DFT results

Formula  Symmetry  Case  Functional  Remark  Result  measured
InGaAlBN4  I-4, #82  -  r²SCAN  -  density 5.548 g/cm³; mean distance to the nearest neighbour 1.770 Å; lattice constant a 4.366 Å; lattice constant c 8.742 Å; mean distance from the N site to its first shell of neighbours 1.634 Å  -
BaSr2S3  Immm, #71  -  DD-RSH-CAM  -  calculated smallest direct gap 3.458 eV  -
monoclinic HfO2  P21/c  +2.25% shear strain between [001] and [010]  PBE0-1/3  -  calculated smallest direct gap 7.261 eV  unstrained HfO2 (monoclinic, P21/c): smallest direct gap 5.61 eV (powder, 300 K, diffuse reflectance)
MgPt2Ni  Cmmm, #65  +4.5% shear strain between [010] and [100]  r²SCAN+rVV10  -  net magnetic moment 0.27 μB/atom  -
Mg4AuIn  I422  -  r²SCAN  -  density of states within about 0.2 eV of the Fermi level 0.332 states/eV per atom  -
NbMoS4  Amm2, #38  -  optB88-vdW  -  volume 18.9 Å³/atom  -
Sn3TeSe8  R-3m, #166  +2.25% shear strain between [11-20] and [0001]  r²SCAN+D3(BJ)-ATM  doubtful: so small a gap may close between the k-points  calculated band gap 0.04 eV  -
AuBiOTe  Cmme, #67  -  MACE-MPA-0 (machine-learned potential)  without LO-TO splitting  highest zone-center phonon frequency 373 cm-1  -
CsCl-type iron monosilicide  -  -2% biaxial strain in the (110) plane  TPSS  -  volume 10.0 Å³/atom  -
PdPt3Se4  C2/m, #12  -  optB88-vdW  doubtful: it includes the strain energy of another functional's geometry  formation energy -0.09 eV/atom  -
Ca2MoInN  P4/mmm, #123  -  PBEsol  -  net magnetic moment 0.22 μB/atom  -
Al2PAs  P-4m2, #115  at 1 GPa  r²SCAN  -  lattice constant a 3.926 Å; lattice constant c 5.550 Å; density 3.104 g/cm³; mean distance to the nearest neighbour 2.391 Å; shortest distance from P to its first shell of neighbours 2.377 Å; longest distance from P to its first shell of neighbours 2.377 Å  -
SnCd4Se5  I-4  +3% biaxial strain in the (001) plane, other dimensions held  PBEsol  -  static dielectric constant 13.1  -
BeZn3Te4  P-4m2, #115  +2.4% biaxial strain in the (100) plane  LDA  -  volume 26.5 Å³/atom  -
TiCoPtGa  I-4m2, #119  -  r²SCAN  -  volume 13.5 Å³/atom  -
BaVNiP2  I-4m2, #119  +1.6% biaxial strain in the (110) plane  r²SCAN  -  net magnetic moment 0.21 μB/atom  -
Ca2La2Ir3RuSn4  Fmm2, #42  -  r²SCAN+rVV10+SOC  -  density of states within about 0.4 eV of the Fermi level 0.540 states/eV per atom; energy of mixing from CaLaRu2Sn2 and CaLaIr2Sn2 in the P4mm structure -4.750 meV/atom  -
Li3Lu2ScSe6  P-31m, #162  -  PBEsol  -  static dielectric constant 19.9  -
Mg2CdZnO4  P-4m2, #115  +1% uniaxial strain along [001], other dimensions held  LDA  -  calculated smallest direct gap 1.302 eV  -
Al3InS6  Cm, #8  +1% biaxial strain in the (001) plane  PBEsol  -  energy relative to the unstrained cell 1.087 meV/atom; mean in-plane stress, positive in tension 0.685 GPa  -
Cd3Hg3Se5Te  P3m1, #156  -  SG4  -  lowest optical phonon at the zone centre (negative if imaginary) 15.77 cm⁻¹  -
Ca3HgF8  Pm-3m, #221  -  PBEsol  -  static dielectric constant 8.6  -
Li2HgSe2  I4/mmm  -  GW (G0W0 from PBE)  -  calculated smallest direct gap 1.691 eV  -
Mg2La2Pd  I4/mmm, #139  +3% biaxial strain in the (001) plane  r²SCAN  doubtful  density of states within about 0.2 eV of the Fermi level 0.770 states/eV per atom  -
AuRhCuZn  F-43m, #216  -  PBEsol  -  density of states within about 0.2 eV of the Fermi level 0.215 states/eV per atom; mean Fermi velocity 8.133 10⁵ m/s; shear modulus (Hill average) 56.08 GPa; Young's modulus (Hill average) 153.0 GPa; elastic constant C11 216.8 GPa; elastic constant C12 173.9 GPa  -
InGa4P5  R3m  +2% uniaxial strain along [0001]  PBEsol  -  lowest optical phonon at the zone centre (negative if imaginary) 47.81 cm⁻¹  -
W2Ni  I4/mcm, #140  -  MACE-MPA-0 (machine-learned potential)  -  elastic constant C44 94.87 GPa; Poisson's ratio (Hill average) 0.378; longitudinal speed of sound in a polycrystal 4.566 km/s; transverse speed of sound in a polycrystal 2.022 km/s; elastic Debye temperature 281.4 K  -
Fe3PtNi2  P3m1, #156  -  PBEsol  -  calculated band gap 0.00 eV  -
Ge2N2O  Cmc21, #36  -  HSE06  -  calculated band gap 4.44 eV  -
AlB4P4Sb  Imm2, #44  -  HSE06  doubtful  calculated smallest direct gap 0.430 eV  -
CaCo2Si2  I4/mmm, #139  -1.2% biaxial strain in the (001) plane  PBEsol  -  lowest optical phonon at the zone centre (negative if imaginary) 219.7 cm⁻¹  -
Co5Ni  P4/mmm  -  MEAM (force field)  -  shear modulus (Hill average) 87.96 GPa; Young's modulus (Hill average) 229.8 GPa; elastic constant C11 329.9 GPa; elastic constant C12 106.8 GPa; elastic constant C13 156.2 GPa; elastic constant C33 281.2 GPa  -